| Crystal | Space group | System | Method | Remark | Result | measured |
|---|---|---|---|---|---|---|
| Mg6GaO8 | Fm-3m | neutral O vacancy (5-fold site), 30-atom cell, from the pure elements | MACE-MPA-0 (machine-learned potential) | - | formation energy 1.8 eV | - |
| Cs3KNa2P3H3 | R3 | - | GGA-PBEsol | - | Voigt–Reuss–Hill shear modulus 6.96 GPa; Hill-averaged Young's modulus 17.96 GPa; maximum phonon frequency at Γ (simulation cell) 2149 cm-1; mixing energy relative to CsNaPH and CsKPH in the P3m1 structure 0.892 meV per atom; ν_VRH 0.289; speed of sound (longitudinal, polycrystalline) 2.842 km s⁻¹ | - |
| HfZr2NbN4 | P4/mmm, No. 123 | - | PET-OMat-S (machine-learned potential) | - | formation energy from the elements -1.6 eV per atom | - |
| Ca5As4P4 | C2/m, No. 12 | neutral point defect Va_Ca (site 2 of 3), 26 atoms per supercell, pure elements as reference | PET-OMat-S+D3(BJ) (machine-learned potential) | - | formation energy 4.7 eV | - |
| Cd7Se2Te5 | R3m, No. 160 | point defect Hg_Cd (site 4 of 7), 1 out of 21 | r²SCAN | - | calculated largest Eg near the Fermi energy 0.569 eV; calculated energy separation between the highest filled and lowest empty states 0.569 eV | Cd7Se2Te5 (alloy, F-43m): band gap = 1.39 eV (film, 295 K, band-edge) |
| tetragonal perovskite SrRuO3 | I4/mcm, No. 140 | point defect Zr_Ru, 1 out of 8 | r²SCAN | - | a 5.559 Å; lattice constant c 7.992 Å; average nearest-neighbor distance at the 6-coordinate dopant site 2.048 Å; lattice volume change on a per-atom basis 1.805 % | - |
| Sr2MgAg | P4/mmm, No. 123 | (110) surface, thickness t = 5.5 Å | mBEEF | doubtful | electronic density of states near the Fermi level (within about 0.2 eV) 1.059 states/eV per atom | - |
| ScVO3 | R3c | - | GGA-PBEsol | - | calculated energy gap 0.0 eV | - |
| Sc6AlN7 | C2/m, No. 12 | neutral point defect Va_N (site 3 of 4), 42-atom supercell | r²SCAN | - | mean radial displacement of the defect's first coordination shell (positive outward) 0.081 Å; largest host-atom relaxation distance 0.090 Å | - |
| B6C | R-3m, No. 166 | point defect As_C, 1 out of 8 | r²SCAN | - | electronic density of states near the Fermi level (within about 0.4 eV) 0.145 states/eV per atom | - |
| LaIr4B4 | P42/n, No. 86 | - | MS0 | doubtful: it includes the strain energy of another functional's geometry | formation energy from the elements -0.5 eV per atom | - |
| BaMgAsH | P3m1, No. 156 | point defect Ge_As, 1 out of 9 | PET-OMat-S (machine-learned potential) | - | energy of substitution 1.7 eV | - |
| CePd2Al3In5 | Cm, No. 8 | - | PET-OMat-S (machine-learned potential) | - | volume per atom 22 Å3/atom | - |
| TbNi4Au | F-43m, No. 216 | neutral point defect Ni_Au, 24-atom supercell | PBEsol+DMFT | - | largest screened d-shell local moment in the paramagnetic phase 0.593 μB; largest instantaneous d-shell moment m_inst 1.037 μB | - |
| 1T-TaS2 | - | point defect Sb_Ta, 1 out of 9 | HSE06+D3(BJ) | - | energy of substitution 2.9 eV | - |
| Zn5STe4 | Cm | - | HSE06 | - | calculated largest Eg near the Fermi energy 1.870 eV; calculated energy separation between the highest filled and lowest empty states 1.870 eV | - |
| CoPtGe4 | R-3m | - | r²SCAN | - | volume per atom 16 Å3/atom | - |
| LuF3 | Pm-3m, No. 221 | point defect Ca_Lu, 1 out of 8 | GGA-PBEsol | - | total spin moment per cell 0.959 μB; maximum atom-resolved spin moment 0.106 μB | - |
| Ga6AlP2As5 | Cm, No. 8 | point defect Si_Ga (site 6 of 6), 1 out of 12 | PET-OMAD-S (machine-learned potential) | - | energy of substitution 0.6 eV | - |
| BaWO4 | C2/c | Pd substituting for W, 1 in 4 | GGA-PBEsol | - | calculated largest Eg near the Fermi energy 2.702 eV; calculated energy separation between the highest filled and lowest empty states 0.848 eV | - |
| Au5Ag | P-62m, No. 189 | (10-10) surface, thickness t = 17.2 Å | r²SCAN | - | mean nearest-neighbor separation 2.818 Å; slab thickness between the outermost nuclei 15.70 Å; minimum atomic pair distance r_min 2.732 Å | - |
| ZrW2MoS8 | Cm | neutral W vacancy, 24-atom cell | HSE06+D3(BJ) | doubtful: the average over energy may be far from the value at the Fermi level itself, and can even change the other way | electronic density of states near the Fermi level (within about 0.4 eV) 0.235 states/eV per atom | - |
| Hf2Zr2NbS10 | P3m1, No. 156 | neutral point defect Va_Zr (site 1 of 2), 45-atom supercell | rVV10 | doubtful: the cells may differ in a second way, such as a distortion that only some of them made, so their differences needn't come from the stated change | electronic density of states near the Fermi level (within about 0.4 eV) 0.167 states/eV per atom | - |
| Sr4HgPb2 | R-3m, No. 166 | - | vdW-DF2 | - | calculated energy gap 0.3 eV | - |
| TlOCl | - | Br substituting for Cl in a sheet, 1 in 8 | r²SCAN | - | energy of substitution 0.2 eV | - |
| Ni3Sn-type UPt3 | - | (0001) surface, thickness t = 9.9 Å | PBEsol+SOC | doubtful | E_surf 1.5 J/m^2 | - |
| Ca2W2N5 | C2/m | (001) surface, 22.8 Å film | HSE06 | - | electronic density of states near the Fermi level (within about 0.2 eV) 0.172 states/eV per atom | - |
| CoPdCuSn | P3m1 | - | HSE06 | - | calculated energy gap 0.0 eV | - |
| RbSb | P212121, No. 19 | point defect Pb_Sb (7-fold site), 1 out of 16 | LDA | doubtful: the moment doesn't fit the electron count, so bands are partly filled on this k-mesh | total spin moment per cell 0.541 μB; maximum atom-resolved spin moment 0.345 μB | - |
| CaAgAsO4 | I-4, No. 82 | (100) surface, thickness t = 8.4 Å | GGA-PBEsol | - | conduction band minimum below the vacuum level 3.9 eV | - |
| LiScIrSb | F-43m | (110) surface, 11.3 Å film | GGA-PBEsol | - | E_vac − EF 2.8 eV | - |
| Hf2TiS4Se2 | C2/m, No. 12 | - | SevenNet-0+D3(BJ) (machine-learned potential) | - | lowest Γ-point phonon frequency excluding acoustic modes (imaginary reported as negative) 52.92 cm-1 | - |